DFT results

formula & symmetry & case & method & remark & result & expt. \\
\hline
actinium mononitride & P6$_3$mc & - & r²SCAN & - & shear modulus (Hill average) 17.95 GPa; Young's modulus (Hill average) 50.11 GPa; elastic constant C11 110.1 GPa; elastic constant C12 84.34 GPa; elastic constant C13 69.85 GPa & - \\
CuScSn$_2$O$_6$ & Pmm2 & - & r²SCAN & doubtful: it includes the strain energy of another functional's geometry & energy of formation -1.9 eV/atom & - \\
Ga$_2$NP & P3m1 & uniaxial [11$\bar{2}$0] strain of +1.5% & PBE & - & energy relative to the unstrained cell 1.433 meV/atom; uniaxial stress, positive in tension 2.045 GPa & - \\
TiMoTe$_4$ & - & 2D form & LDA & - & work function 5.0 eV & - \\
SnPtS$_2$Se$_2$ & C2/m & - & r2SCAN+rVV10 & - & density of states within about 0.2 eV of the Fermi level 0.039 states/eV per atom & - \\
titanium(III) nitride & - & (001) biaxial strain, ε$_∥$ = +1.5%, ε$_⊥$ = 0 & MEAM (force field) & without LO-TO splitting & top optical phonon 495 cm-1 & - \\
Si$_2$CN$_4$ & Aea2 & - & PBE & - & lattice constant a 5.528 Å; lattice constant b 14.01 Å; lattice constant c 4.896 Å; density 2.176 g/cm³; mean distance to the nearest neighbour 1.500 Å; shortest distance from C to its first shell of neighbours 1.211 Å & a = 5.44, b = 13.58, c = 4.81 Å (powder, diffraction, on the paper's own axes) \\
ZrSnSe4 & P-3m1 & on the lattice of ZrSnS4 & LDA & without LO-TO splitting & top optical phonon 282 cm-1 & - \\
CoNi$_2$TiAl$_4$ & Pmmm & - & SCAN & - & density of states within about 0.2 eV of the Fermi level 0.640 states/eV per atom & - \\
TiIr$_3$O$_8$ & Cmmm & uniaxial [001] strain of -2% & SevenNet-0 (machine-learned potential) & - & energy relative to the unstrained cell 2.469 meV/atom; uniaxial stress, positive in tension -3.474 GPa & - \\
In$_4$P$_3$As & R$\bar{3}$m & - & GFN1-xTB (tight binding) & - & elastic constant C44 93.01 GPa; Poisson's ratio (Hill average) 0.295; longitudinal speed of sound in a polycrystal 4.920 km/s; transverse speed of sound in a polycrystal 2.653 km/s; elastic Debye temperature 325.7 K & - \\
MnNiCoPd & P4mm & - & vdW-DF-C09 & - & density of states within about 0.2 eV of the Fermi level 1.026 states/eV per atom; mean Fermi velocity 2.463 10⁵ m/s; spin polarisation near the Fermi level -63.42 %; largest spin moment on one atom 3.558 μB & - \\
ScTaNO & P$\bar{6}$m2 & - & MACE-MPA-0 (machine-learned potential) & - & energy of formation -2.1 eV/atom & - \\
HfWO$_4$ & P2$_1$/c & uniaxial [010] strain of +0.5% & PBE & - & density of states within about 0.4 eV of the Fermi level 0.596 states/eV per atom; energy relative to the unstrained cell 0.052 meV/atom; uniaxial stress, positive in tension 0.587 GPa & - \\
Ba$_3$ZrSn$_2$O$_9$ & Cmmm & - & PBE & - & computed band gap 1.8 eV & - \\
GaB$_5$N$_4$P$_2$ & Amm2 & - & LDA & - & mean electron mass 0.24 m_e & - \\